First-principles data

Rb6BiAs [P4/mmm] (at 4.5 GPa) was studied in r2SCAN+D4+SOC, where its electron effective mass equals 0.16 electron masses. SnCdGe<sub>2</sub>O<sub>7</sub> [#5] (-2.4% biaxial strain parallel to (001)) was studied in r2SCAN, where its lattice constant a equals 6.746 Å, its lattice constant b equals 8.461 Å, its lattice constant c equals 4.970 Å, its density equals 5.827 g/cm³, its mean distance to the nearest neighbour equals 1.812 Å and its shortest distance from Sn to its first shell of neighbours equals 2.035 Å. Ag4CuNiSn2 [Pm] (-3.6% biaxial strain in the (001) plane) was studied in PBEsol, where its density of states within about 0.2 eV of the Fermi level equals 0.382 states/eV per atom. Zn<sub>4</sub>GeSiO<sub>8</sub> [#82] (sheared by +3.6% between the [001] and [100] axes) was studied in PBEsol, where its electron effective mass equals 0.29 electron masses. hexagonal zinc(II) sulfide (uniaxial strain ∥ [0001]: +1.5%) was studied in rev-vdW-DF2, where its volume equals 20.2 Å³ per atom. Measurements on unstrained ZnS (P63mc) find a volume of 19.81 Å³/atom (diffraction). AlInSc<sub>2</sub>N<sub>4</sub> [#119] was studied in PBEsol, where its lowest optical phonon at the zone centre (negative if imaginary) equals -115.0 cm⁻¹, its mean electronic relative permittivity equals 8.596 and its long-wavelength refractive index (mean over directions) equals 2.932. Ti<sub>3</sub>ZrSr<sub>4</sub>O<sub>12</sub> [#47] (+1% biaxial strain parallel to (010)) was studied in PBEsol (remark: doubtful), where its hole mass (harmonic mean over directions) equals 1.221 m_e. B2 cobalt monoaluminide [#221] (uniaxial strain ∥ [111]: +2%) was studied in PBE, where its lattice constant a equals 2.863 Å, its density equals 6.080 g/cm³, its mean distance to the nearest neighbour equals 2.467 Å, its shortest distance from Al to its first shell of neighbours equals 2.467 Å, its longest distance from Al to its first shell of neighbours equals 2.519 Å and its mean transverse strain equals -0.371 %. As measured, unstrained CoAl (CsCl type, Pm-3m) has a = 2.86 Å. As measured, unstrained CoAl (B2, Pm-3m) has a density of 6.14 g/cm³ (from lattice parameters). strontium titanium oxide (SrTiO<sub>3</sub>) [#38] (under 6 GPa pressure) was studied in GW (G0W0 from PBE), where its calculated smallest direct gap equals 3.746 eV. Measurements on SrTiO3 (cubic perovskite, Pm-3m) at ambient pressure find a smallest direct gap of 3.77 eV (single crystal, 300 K, spectroscopic ellipsometry). Within LDA, ScAlO3 [R3c] (remark: doubtful: it includes the strain energy of another functional's geometry) is found to have a formation energy of -3.63 eV per atom. Within LDA, NbTaNa<sub>2</sub>O<sub>6</sub> [#148] (remark: doubtful) is found to have a hole mass (harmonic mean over directions) of 3.836 m_e. Within PET-OMat-S (machine-learned potential), Bi<sub>2</sub>CoLi<sub>6</sub> [#189] is found to have an elastic constant C44 of 7.32 GPa, a Poisson's ratio (Hill average) of 0.262, a longitudinal speed of sound in a polycrystal of 2.974 km/s, a transverse speed of sound in a polycrystal of 1.688 km/s and an elastic Debye temperature of 207.5 K. Within PBE, Ti<sub>2</sub>CaPAs [#156] (under 4 GPa pressure) is found to have a lattice constant a of 3.998 Å, a lattice constant c of 7.116 Å, a density of 4.076 g/cm³, a mean distance to the nearest neighbour of 2.566 Å and a mean distance from the Ti site to its first shell of neighbours of 2.612 Å. PbCdAs<sub>2</sub> [#115] (under 2 GPa pressure) was studied in PBE, where its volume equals 29.9 Å³ per atom. Within revPBE, Zr<sub>3</sub>Si<sub>3</sub>N<sub>8</sub> [#146] is found to have a hole mass (harmonic mean over directions) of 1.475 m_e. Within WC, chalcopyrite zinc tin diarsenide [#122] is found to have a volume of 25.1 Å³ per atom. As measured, it has a volume of 25.04 Å³/atom (diffraction).